DFT results

formula  space group  system  experiment  theory  remark  result
GaS  -  Sb substituting for S in a sheet, 1 in 18  -  PBE  doubtful  ionisation energy 5.84 eV
CuO  P63mc  Ga substituting for Cu, 25% Ga  -  revPBE+D3(BJ)  doubtful  near-Fermi-level density of states (DOS, window half-width ≈ 0.4 eV) 0.706 states/eV per atom
Cu$_3$PtAl$_{12}$  Im$\bar{3}$m  -  -  EAM (force field)  -  polycrystalline shear modulus in the Voigt-Reuss-Hill approximation 42.02 GPa; Young's modulus (Voigt–Reuss–Hill average) 109.3 GPa; highest Γ-point phonon frequency of the simulation cell 300.3 1/cm; E$_{mix}$ (ref. CuAl$_3$ and PtAl$_3$, both Pm$\bar{3}$m) 3.138 meV per atom; Poisson's ratio from the Hill-averaged bulk and shear moduli 0.301; polycrystalline P-wave velocity 5.566 km s⁻¹
Ti$_2$CN  R$\bar{3}$m  -  -  WC  -  near-Fermi-level density of states (DOS, window half-width ≈ 0.2 eV) 0.334 states/eV per atom; mean carrier speed at the Fermi energy 5.981 10⁵ m/s
δ-TiH2  Fm-3m  -  volume 7.42 Å³/atom (diffraction)  MACE-MPA-0 (machine-learned potential)  -  average volume per atom 7.1 Å³ per atom
LaScGe (100) surface  I4/mmm  thickness t = 6.5 Å  -  r2SCAN  -  E$_{vac}$ − E$_F$ 3.20 eV
ZrTiN$_2$  C2/m  $\mathrm{V_{Ti}}^{0}$ (site 1 of 2), 24-atom supercell, referenced to the pure elements  -  PBEsol  -  defect formation energy 3.00 eV
omega-phase Ti  -  $\mathrm{Ta_{Ti}}$ (11-fold site), 1/36 substitution  -  LDA  -  near-Fermi-level density of states (DOS, window half-width ≈ 0.4 eV) 1.106 states/eV per atom
GeSi$_2$O$_6$  C2  -  -  mBJ  -  calculated largest energy gap near the Fermi level 7.031 eV; calculated electronic gap between occupied and empty levels 7.031 eV
InVC$_2$ (10$\bar{1}$0) surface  P6$_3$mc  thickness t = 14.8 Å  -  PBEsol  -  surface energy γ 1.68 J m-2
IrNi2Au  Pmmm  (110) surface, 4.3 Å film  -  LDA  doubtful  E$_{vac}$ − E$_F$ 5.55 eV
Pt  Fm-3m  (110) surface, 6.9 Å film  -  r2SCAN  -  near-Fermi-level density of states (DOS, window half-width ≈ 0.2 eV) 1.679 states/eV per atom